Simulation summary

- Al₃CoSc₃Si₂ [P-62m]: DFT-PBE calculated VBM–CBM gap 0.00 eV
- AuLi₃Na₂S₃ [C2/m]: DFT-r2SCAN calculated VBM–CBM gap 2.84 eV
- CsFe2P2 [I4/mmm], no spin: DFT-r2SCAN calculated VBM–CBM gap 0.00 eV
- ScCu₅S₄ [Pm]: DD-r²SCANH with spin-orbit coupling calculated VBM–CBM gap 1.41 eV
- NaP2N3H2 [P31m]: DFT-HSE06 calculated VBM–CBM gap 5.76 eV
- cubic perovskite NbBaO₃: DFT-PBE calculated VBM–CBM gap 0.00 eV
- BiY₂LuO₆ [R3]: DFT-HSE06 calculated VBM–CBM gap 4.38 eV
- Nb₃SeBr₇ [P3m1]: DFT-HSE06 calculated VBM–CBM gap 1.55 eV
- BiSrCs [P4/nmm], start: HSE06: GW (G0W0@HSE06) calculated VBM–CBM gap 1.94 eV
- MgBi₂Te₄ [P3m1]: r²SCAN+rVV10 calculated VBM–CBM gap 0.34 eV
- AlFe₃O₆ [Pna2₁]: DFT-HSE06 calculated VBM–CBM gap 3.50 eV
- SnIrCe [P-62m]: DFT-r2SCAN calculated VBM–CBM gap 0.00 eV; vs expt.: band gap 0 eV (a metal, no gap)
- AlLiPoTe [I2₁2₁2₁]: DD-r²SCANH with spin-orbit coupling calculated VBM–CBM gap 2.60 eV
- Ta₂Ag₂SrO₇ [I4/mmm]: r²SCAN+rVV10 calculated VBM–CBM gap 1.42 eV
- sodium metaborate [R-3c]: DFT-HSE06 calculated VBM–CBM gap 4.84 eV
- WSI [F-43m]: DFT-HSE06 calculated VBM–CBM gap 1.98 eV
- Zr₂OSe₃ [P2₁/m]: DFT-HSE06 calculated VBM–CBM gap 1.88 eV
- Cs₂GeBr₄ [I4/mmm]: HSEsol calculated VBM–CBM gap 1.59 eV
- barytocalcite Ba₀.₅Ca₀.₅CO₃: DFT-PBE calculated VBM–CBM gap 4.74 eV
- CuTeSeBr [P212121]: DFT-HSE06 calculated VBM–CBM gap 1.57 eV
- AlBi₂S₄I [C2/m]: DFT-HSE06 calculated VBM–CBM gap 2.30 eV
- K3Na12I5F10 [P4/mmm]: DFT-HSE06 calculated VBM–CBM gap 4.78 eV
- GeAs₂Te₄ [R-3m]: r²SCAN+rVV10 calculated VBM–CBM gap 0.25 eV
- CdSr₂As₂ [Cmc2₁]: DFT-HSE06 calculated VBM–CBM gap 1.19 eV
- MgMn2N2 [C2/m]: r²SCAN+rVV10 calculated VBM–CBM gap 0.00 eV
- LaNa₃I₃Br₃ [R3]: DFT-HSE06 calculated VBM–CBM gap 4.46 eV
- Bi₂Au₂AgRb₃ [C2/m]: DFT-HSE06 calculated VBM–CBM gap 1.31 eV
- orthorhombic bismuth metasilicate [Cmc2₁]: DFT-PBE calculated VBM–CBM gap 2.75 eV
- C₆H₆NBr₃ [P2₁/m]: r²SCAN+D4 calculated VBM–CBM gap 3.83 eV
- Zr3O [Im-3]: DFT-PBE calculated VBM–CBM gap 0.00 eV
- ordered Na₀.₅Li₁.₅SO₄ [P-3]: DFT-HSE06 calculated VBM–CBM gap 7.94 eV
- Cs2PdHg [Fm-3m]: DFT-HSE06 calculated VBM–CBM gap 0.00 eV